DFT results

According to r2SCAN, Ti substituting for Ag in L1₂-ordered Pt₃Ag (1 of 8 replaced) has a DOS within ~0.4 eV of EF of 0.802 states/eV per atom.
According to r2SCAN0, Ba substituting for Cs in Cs₂AgCuBr₆ (#139) (x_Ba = 12.5%) (remark: doubtful: the k-mesh, or the interpolation on it, may be too coarse) has a calculated largest gap near EF of 1.932 eV.
According to HSE06, α-Mg₃N₂ has a calculated largest gap near EF of 2.776 eV and a calculated energy separation between the highest filled and lowest empty states of 2.776 eV. As measured, it has a band gap of 2.8 eV.
At the r2SCAN level, Pb substituting for Al in PdAl₂ (#225) (x_Pb = 12.5%) shows a lattice constant a of 6.007 Å, an average nearest-neighbor distance at the 4-coordinate dopant site of 2.714 Å and a relative change in mean atomic volume of 5.392 %.
According to LDA, Bi substituting for Sn in PbSnO₃ (#148) (1 of 8 replaced) has a net spin magnetization integrated over the cell of 1 Bohr magnetons and a largest atomic spin magnetic moment of 0.221 Bohr magnetons.
At the HSE06 level, Cd₄HgTeSSe₃ (#6) shows a calculated band gap Eg of 1.0 eV.
According to r2SCAN, a neutral Ru antisite on the Pt site (site 3 of 3) in Ti₂RuPt₅ (#55) (supercell size: 32 atoms) has a mean radial displacement of the defect's first coordination shell (positive outward) of -0.031 Å and a maximum host-atom displacement of 0.065 Å.
At the PBEsol level, S substituting for O (next to 2 Bi) in Bi₆MoO₁₂ (#148) (x_S = 8.33%) shows a calculated largest gap near EF of 1.568 eV and a calculated energy separation between the highest filled and lowest empty states of 1.568 eV.
According to r2SCAN, Na₅HCl₄ (#166) has a direction-averaged hole mass mh (harmonic mean) of 2.900 m_0.
At the HSE06 level, Mg3PdAl3Sn2 (P-62m) shows a cell volume per atom of 20 Å³ per atom.
At the r2SCAN+rVV10 level, an isolated sheet of AsP₅ (#8) (N = 3 layers) (remark: doubtful) shows an ionization potential of 5.1 eV.
At the HSE06 level, the scheelite-type CaWO₄ (101) surface (thickness t = 9.5 Å) shows a nearest-neighbor distance averaged over all atoms of 1.868 Å, a film thickness t from the outermost nuclear positions of 8.541 Å and a closest atom–atom distance of 1.752 Å.
According to HISS, the Fe₂Ir (100) surface (#12) (thickness t = 4.2 Å) (remark: doubtful: it includes the strain energy of another functional's geometry) has a specific surface energy of 2.5 J/m².
According to PBEsol, Mg₂GeSiAs₄ (#82) has a calculated band gap Eg of 1.1 eV.
According to HSE06, the PdBiTe (001) surface (#198) (thickness t = 6.6 Å) (remark: doubtful: this k-mesh is coarse for a metal) has an ionization potential of 4.8 eV.
At the PET-OMAD-S (machine-learned potential) level, Mg₈Ru₃RhIr₂Au₂ (#6) shows a bulk modulus B0 of 125 GPa.
At the r2SCAN+D3(BJ)-ATM level, Ga substituting for B in Sc₂Rh₅CuB₂ (#127) (1 of 8 replaced) shows a DOS within ~0.4 eV of EF of 0.474 states/eV per atom.
At the vdW-DF2 level, the Ag₂HgSiSe₃Te (010) surface (#8) (thickness t = 8.3 Å) shows a calculated band gap Eg of 1.3 eV.
At the LDA level, Ti₁₂Al₆CN₅ (#162) shows a DOS within ~0.4 eV of EF of 0.445 states/eV per atom.
According to r2SCAN+D4, Au₅Cu₆Zn (#71) has a calculated band gap Eg of 0.0 eV.
According to r2SCAN+D3(BJ), the Ba₂Mg₆In (100) surface (#12) (thickness t = 21.2 Å) has a specific surface energy of 0.6 J/m².
According to PBE0, N substituting for Si (site 2 of 4) in SnSi2 (P2/m) (1 in 16) has a calculated energy separation between the highest filled and lowest empty states of 0.000 eV.
At the LDA level, a neutral O-site vacancy (site 1 of 2) in LiBC₂O₄F₂ (#63) (40-atom supercell, elemental reference states) (remark: doubtful: it includes the strain energy of another functional's geometry) shows a formation enthalpy of 5.4 eV.
According to LDA, a (010) slab of Ca₂PdAu (roughly 9 angstroms thick, using the ordered phase's crystallographic axes, outermost gold atoms replaced by copper) has a vacuum work function of 2.6 eV.
At the r2SCAN+rVV10 level, an isolated sheet of Sn₂S₃Se (#2) (1L nanosheet) (remark: doubtful) shows a direction-averaged hole mass mh (harmonic mean) of 0.476 m_0.
At the r2SCAN level, the Co₂Pt₆Ni (010) surface (#69) (thickness t = 11.2 Å) shows a net spin moment of 0.8 μ_B/atom.
At the HSE06 level, the Ca₆SeTe₅ (010) surface (#12) (thickness t = 19.8 Å) shows a conduction band minimum below the vacuum level of 2.7 eV.
At the rVV10 level, ZnBi2F12 (P-1) (remark: doubtful) shows a direction-averaged hole mass mh (harmonic mean) of 7.773 m_0.
According to HSE06, MoW₂Pt₆Cu₃ (#65) (remark: doubtful: it includes the strain energy of another functional's geometry) has a ΔEf of -0.3 eV atom⁻¹.
At the PBEsol level, L12 Fe₃Ga shows a single-crystal elastic constant C44 of 135.0 GPa, a largest atomic spin magnetic moment of 2.298 Bohr magnetons and a Poisson's ratio (Hill) of 0.345. When Fe3Ga (Fm-3m) is measured, the ordered moment is 2.18 μB (for Fe, 298 K, site D).
According to HISS, Ta₃WRu₂ (#74) has a DOS within ~0.4 eV of EF of 0.360 states/eV per atom.
At the HSE06 level, the Hg₂Zn₃Se₃Te₂ (11-20) surface (#160) (thickness t = 4.2 Å) shows a conduction band minimum below the vacuum level of 3.4 eV.